First-principles data

r2SCAN gives Cs2Mo3O10 (C2/c) a volume of 19.5 Å³ per atom.

PBE0 gives rhombohedral sodium hydroxide (NaOH) (R3m) a volume of 11.7 Å³ per atom. As measured, NaOH (P21/m) has a volume of 10.98 Å³/atom (diffraction).

HSE06 gives monoclinic sodium beryllium hydride (NaBeH3) (C2/m) a volume of 12.2 Å³ per atom.

r2SCAN predicts that hexagonal actinium cadmium antimonide (AcCdSb) (P63/mmc) has a volume of 30.9 Å³ per atom.

r2SCAN gives monoclinic AlGaNa2Si2O8 (P21) a volume of 12.9 Å³ per atom.

r2SCAN gives monoclinic strontium indium tantalum oxide (Sr2InTaO6) (P21/c) a volume of 13.4 Å³ per atom. Experimentally, it has a volume of 13.35 Å³/atom (diffraction).

r2SCAN gives cubic ScZrZn2 intermetallic (Fm-3m) a volume of 18.4 Å³ per atom.

r2SCAN+rVV10 predicts that tetragonal cesium bismuth indium bromide (Cs2BiInBr6) (I4/m) has a volume of 39.4 Å³ per atom.

r2SCAN+rVV10 gives Bi2HgO4 (C2/m) a volume of 16.4 Å³ per atom.

r2SCAN predicts that Cu3Au-type Pb3Na has a volume of 29.3 Å³ per atom. When it is measured, the volume is 28.93 Å³/atom (diffraction).

r2SCAN predicts that tetragonal lithium iron antimonide (Li4FeSb2) (P4122) has a volume of 19.0 Å³ per atom.

r2SCAN+rVV10 gives PbAl2S4 (I4) a volume of 22.9 Å³ per atom.